Computed values

With B3PW91, we obtain for GaAlZnSe4 [No. 74] a cell volume per atom of 22 Å³/atom.
With PET-OMAD-S+D3(BJ) (machine-learned potential), we obtain for Ga3TeSeS [No. 8] a cell volume per atom of 24 Å³/atom.
Calculations on Pt4Ni4Ru4Ti3Ta [No. 71] with MACE-MPA-0 (machine-learned potential) yield a cell volume per atom of 14 Å³/atom.
With r²SCAN, we obtain for V3AgS6 [R-3] a cell volume per atom of 18 Å³/atom.
With PBEsol, we obtain for ordered La2Y2Sn1.5Ge0.5O [No. 38] a cell volume per atom of 25 Å³/atom.
Calculations on CrMoAs3P [No. 8] with HSE06 yield a cell volume per atom of 15 Å³/atom.
Calculations on Cu12PtNi [No. 2] with GFN1-xTB (tight binding) yield a cell volume per atom of 14 Å³/atom.
Calculations on SnPb2Br6 [No. 12] with rVV10 yield a cell volume per atom of 35 Å³/atom.
Calculations on Pd3B [P6322] with TM yield a cell volume per atom of 13 Å³/atom. In the lab, Pd3B (Pnma) shows a volume of 12.49 Å³/atom (diffraction).
Calculations on GaAl4N2P3 [Cm] with vdW-DF2 yield a cell volume per atom of 17 Å³/atom.
Calculations on Cd2CuP2O8 [P-1] with HSE06 yield a cell volume per atom of 13 Å³/atom. As measured, Cd2CuP2O8 (P-1) has a volume of 12.51 Å³/atom (295 K, diffraction).
With PET-OMAD-S (machine-learned potential), we obtain for Y2Se2Te [No. 71] a cell volume per atom of 31 Å³/atom.
With MACE-MPA-0 (machine-learned potential), we obtain for AlCrTi4C2 [No. 187] a cell volume per atom of 14 Å³/atom.
With MACE-MPA-0 (machine-learned potential), we obtain for Cu4Pt3Co [No. 5] a cell volume per atom of 13 Å³/atom.
Calculations on LiCd2GaSe2S2 [Fmm2] with r²SCAN yield a cell volume per atom of 24 Å³/atom.
Calculations on Pt2HfSe4Te2 [No. 1] with rev-vdW-DF2 yield a cell volume per atom of 24 Å³/atom.
Calculations on ordered Ta0.25Nb0.75As0.5P0.5 [No. 8] with PET-OMat-S (machine-learned potential) yield a cell volume per atom of 17 Å³/atom.
Calculations on PtLa4SeTeS [No. 74] with PBEsol yield a cell volume per atom of 28 Å³/atom.
With r²SCAN+D4, we obtain for InAl4P4As [Imm2] a cell volume per atom of 22 Å³/atom.
With r²SCAN, we obtain for GaAg6Au5 [No. 71] a cell volume per atom of 17 Å³/atom.
With rev-vdW-DF2, we obtain for Ga8Se3S5 [Cm] a cell volume per atom of 23 Å³/atom.
With r²SCAN, we obtain for Pd6Mg2B [No. 225] a cell volume per atom of 15 Å³/atom.
Calculations on Al2La3Mg [No. 164] with PET-OMat-S (machine-learned potential) yield a cell volume per atom of 28 Å³/atom.
With PBEsol, we obtain for LaPdSi [P63/mmc] a cell volume per atom of 22 Å³/atom.
With PBEsol, we obtain for CuZnRu2Sc8 [No. 139] a cell volume per atom of 19 Å³/atom.
With SevenNet-l3i5 (machine-learned potential), we obtain for TiRu2Ni3Al4 [P4mm] a cell volume per atom of 13 Å³/atom.
With HSE06, we obtain for HfAgScS4 [No. 74] a cell volume per atom of 22 Å³/atom.
Calculations on Ag6InAu [Pmm2] with MACE-MPA-0 (machine-learned potential) yield a cell volume per atom of 18 Å³/atom.
Calculations on Ta3Mo2Rh [P4/mmm] with MACE-MPA-0 (machine-learned potential) yield a cell volume per atom of 17 Å³/atom.
Calculations on Al8IrHf2 [No. 123] with r²SCAN+D3(BJ)-ATM yield a cell volume per atom of 17 Å³/atom.
Calculations on L12 Ni3Fe [Pm-3m] with SevenNet-l3i5 (machine-learned potential) yield a cell volume per atom of 11 Å³/atom. As measured, it has a volume of 11.14 Å³/atom (diffraction).
With r²SCAN, we obtain for ordered Sr2.5Ca0.5Zn2 [No. 123] a cell volume per atom of 33 Å³/atom.